1. GeSi (Pmma), -3% biaxial strain in the (010) plane: PET-OMAD-S (machine-learned potential) (remark: without LO-TO splitting) highest zone-center phonon frequency 510 cm⁻¹ [experiment: Si0.5Ge0.5 (diamond-type random alloy, Fd-3m): highest zone-centre phonon = 490 cm⁻¹ (film, 300 K, Raman scattering)]
2. AgAuBr2O8 (R3m): LDA (remark: without LO-TO splitting) highest zone-center phonon frequency 814 cm⁻¹
3. InGaAlP3 (P3m1): GGA-PBEsol (remark: without LO-TO splitting) highest zone-center phonon frequency 435 cm⁻¹
4. CuPt-ordered AlAs2Ga, at 1.5 GPa: GFN1-xTB (tight binding) (remark: without LO-TO splitting) highest zone-center phonon frequency 337 cm⁻¹
5. W2MoC2Si (Amm2): PET-MAD-S 1.6 (machine-learned potential) (remark: without LO-TO splitting) highest zone-center phonon frequency 606 cm⁻¹
6. Sn3Ge3Si2 (Pmm2): GFN1-xTB (tight binding) (remark: without LO-TO splitting) highest zone-center phonon frequency 363 cm⁻¹
7. C11b Ge2Mo, +1% biaxial strain in the (001) plane: CHGNet 0.3.0 (machine-learned potential) (remark: without LO-TO splitting) highest zone-center phonon frequency 161 cm⁻¹
8. CoIn2Ni (P4/mmm), -1.6% biaxial strain in the (001) plane: MACE-MPA-0 (machine-learned potential) (remark: without LO-TO splitting) highest zone-center phonon frequency 177 cm⁻¹
9. AgCoMnSn (F-43m): SevenNet-l3i5 (machine-learned potential) (remark: without LO-TO splitting) highest zone-center phonon frequency 162 cm⁻¹
10. CCrN2Ta2 (P-6m2): PET-OMat-S (machine-learned potential) (remark: without LO-TO splitting) highest zone-center phonon frequency 704 cm⁻¹
11. cubic CsPbCl3 (Pm-3m): GGA-PBE (remark: without LO-TO splitting) highest zone-center phonon frequency 109 cm⁻¹
12. PtNiSi (F-43m): r²SCAN (remark: without LO-TO splitting) highest zone-center phonon frequency 370 cm⁻¹
13. NTi, +2% uniaxial strain along [001]: GGA-PBE (remark: without LO-TO splitting) highest zone-center phonon frequency 514 cm⁻¹
14. GeNi4Si3 (R3): SevenNet-l3i5 (machine-learned potential) (remark: without LO-TO splitting) highest zone-center phonon frequency 354 cm⁻¹
15. Bi3SeTe2 (P3m1): PET-MAD-S 1.6+D3(BJ) (machine-learned potential) (remark: without LO-TO splitting) highest zone-center phonon frequency 158 cm⁻¹
16. C15 TaV2 (Fd-3m), +2% uniaxial strain along [001]: GGA-PBEsol (remark: without LO-TO splitting) highest zone-center phonon frequency 369 cm⁻¹